DFT results

PET-OMAD-S (machine-learned potential) run on AuTi₃ (P4/mmm, no. 123) finished: volume = 16.5 Å³ per atom; vs experimental value: AuTi3 (Pm-3m): volume = 17.83 Å³/atom (diffraction)
HSE06 run on B2 GaCo, under biaxial strain of +0.75% in the (111) plane finished: volume = 11.6 Å³ per atom; vs experimental value: unstrained GaCo (Pm-3m): volume = 11.98 Å³/atom (diffraction)
PET-MAD-S 1.6+D3(BJ) (machine-learned potential) run on Fr3HBr2 (P-3m1) finished: volume = 42.0 Å³ per atom
PET-OMat-S (machine-learned potential) run on NiB4 (R-3m), -1.6% biaxial strain in the (0001) plane finished: volume = 7.1 Å³ per atom
HSE06 run on Al₅GaAs₄Sb₂ (P3m1, no. 156) finished: volume = 24.9 Å³ per atom
r2SCAN+D3(BJ) run on Mo₂SnS₈ (P-3m1, no. 164) finished: volume = 25.6 Å³ per atom
PBEsol run on NaLiSc2S4 (P3m1), at 8 GPa finished: volume = 16.7 Å³ per atom
TPSS run on AsSbSeTe2 (C2) finished: volume = 31.4 Å³ per atom
HSE06 run on Co₃Pt₂Mn (C2/m, no. 12), [010] axis strained uniaxially by +1.5% (remark: doubtful: the cell isn't fully relaxed) finished: volume = 14.0 Å³ per atom
PET-OMAD-S (machine-learned potential) run on InAgSeS (R3m, no. 160) finished: volume = 20.4 Å³ per atom
HSE06 run on Ag12Al5Sn (P-62m) finished: volume = 17.3 Å³ per atom
PET-OMAD-S (machine-learned potential) run on Ag2ZnSnS4 (I-42m), at 6 GPa finished: volume = 20.6 Å³ per atom
r2SCAN run on Mn3FeGe2F12 (C2) finished: volume = 14.1 Å³ per atom
LDA run on Ga₄MgSr (P-6m2, no. 187) finished: volume = 20.0 Å³ per atom
optPBE-vdW run on MnBr₃ (R-3, no. 148), spin-unpolarized finished: volume = 25.9 Å³ per atom
r2SCAN run on hexagonal La₂O₂S (P-3m1, no. 164), under biaxial strain of +1.5% in the (0001) plane finished: volume = 20.1 Å³ per atom; vs experimental value: unstrained La2O2S (P-3m1): volume = 19.70 Å³/atom (diffraction)
r2SCAN run on W₅V₃ (Im-3m, no. 229) finished: volume = 14.9 Å³ per atom
PBEsol run on MnRu4Pb3 (I4/mmm), -0.8% biaxial strain in the (001) plane finished: volume = 16.4 Å³ per atom
r2SCAN run on Th3P4-type Hf₃N₄, [111] axis strained uniaxially by +2.4% finished: volume = 10.9 Å³ per atom; vs experimental value: unstrained Hf3N4 (I-43d): volume = 10.75 Å³/atom (diffraction)
r2SCAN+rVV10 run on PbSnSeTe (P4/nmm, no. 129), under biaxial strain of -1.5% in the (001) plane finished: volume = 29.5 Å³ per atom
rev-vdW-DF2 run on ordered WVS₀.₅Te₃.₅ (P3m1, no. 156), under biaxial strain of -1% in the (0001) plane finished: volume = 23.9 Å³ per atom
rVV10 run on C6H10Se6 (C2), at 6 GPa finished: volume = 11.5 Å³ per atom
PET-OMat-S (machine-learned potential) run on ScHf₃Ge₄Sb₄ (Amm2, no. 38) finished: volume = 21.2 Å³ per atom
PBEsol run on Mg2SnZnSe4 (C2/m) finished: volume = 21.4 Å³ per atom
PBEsol run on CoCr₃ (Pm-3n, no. 223), [001] axis strained uniaxially by +0.8% finished: volume = 10.9 Å³ per atom
LDA run on hcp Ru (P63/mmc) finished: volume = 13.1 Å³ per atom; vs experimental value: volume = 13.57 Å³/atom (diffraction)
r2SCAN-L run on MoPt3Cu2 (P4/mmm), -0.5% biaxial strain in the (001) plane finished: volume = 14.3 Å³ per atom
PET-OMat-S (machine-learned potential) run on MgCs2SiTeSe3 (Cm) finished: volume = 35.1 Å³ per atom
HSE06 run on Ti (Pm-3n, no. 223) finished: volume = 18.0 Å³ per atom; vs experimental value: Ti (P63/mmc): volume = 17.66 Å³/atom (diffraction)
BEEF-vdW run on ordered Ga₀.₅Al₀.₅Bi (Pmm2, no. 25), under biaxial strain of -1.5% in the (001) plane finished: volume = 33.8 Å³ per atom
HSE06+D3 run on C₈H₁₀N₂O₆ (P1, no. 1), P = 4.5 GPa finished: volume = 7.6 Å³ per atom; vs experimental value: C8H10N2O6 (P1) at ambient pressure: volume = 9.63 Å³/atom (293 K, diffraction)
r2SCAN run on Mg3La3Pt2Ni (P-62m) finished: volume = 23.1 Å³ per atom